formula & symmetry & case & method & atomic volume [Å³ per atom] & measured \\
\hline
C14H4S12 & P2_1 & -0.8% uniaxial strain along [100] & r²SCAN+D4 & 15.9 & unstrained C14H4S12 (P21): volume 16.21 Å³/atom (210 K, diffraction) \\
ordered chalcopyrite ZnSnP2 & - & +2% biaxial strain in the (001) plane & r²SCAN & 23.0 & - \\
LaIrSi & P2_13 & - & r²SCAN & 22.0 & volume 21.47 Å³/atom (diffraction) \\
In2BNP2 & Cm & - & SevenNet-l3i5 (machine-learned potential) & 17.2 & - \\